DFT results

According to r2SCAN+D3(BJ), Cs3H2F (Immm) (+0.75% biaxial strain in the (001) plane) has an atomic volume of 29.8 Å³/atom.
According to HISS, ZnSnSb2 (I-42d) has an atomic volume of 31.1 Å³/atom.
According to r2SCAN+rVV10, BaSrBiTaO6 (Cm) has an atomic volume of 15.1 Å³/atom.
According to DFT-HSE06, Ta2Hf2GeSi (P4mm) has an atomic volume of 17.7 Å³/atom.
At the DFT-r2SCAN level, In5PAs3Sb (Imm2) shows an atomic volume of 29.2 Å³/atom.
At the DFT-r2SCAN level, Cu2InAlSe2S2 (P1) shows an atomic volume of 21.3 Å³/atom.
According to PET-OMat-S (machine-learned potential), PrIrSi (P4/nmm) has an atomic volume of 21.0 Å³/atom.
According to r2SCAN+SOC, ordered CsBr0.75I0.25 (Cmmm) has an atomic volume of 51.4 Å³/atom.
At the optPBE-vdW level, fluorite-type SnO2 (Fm-3m) shows an atomic volume of 11.4 Å³/atom. Measurements on SnO2 (P42/mnm) find a volume of 11.92 Å³/atom (diffraction).
At the r2SCAN+SOC level, Hf3ZrCN3 (Immm) shows an atomic volume of 11.9 Å³/atom.
At the OFR2 level, BeZnS2 (P-4m2) shows an atomic volume of 16.7 Å³/atom.
According to MACE-MPA-0+D3(BJ) (machine-learned potential), K2OsO2Br2Cl2 (Fmmm) has an atomic volume of 26.8 Å³/atom.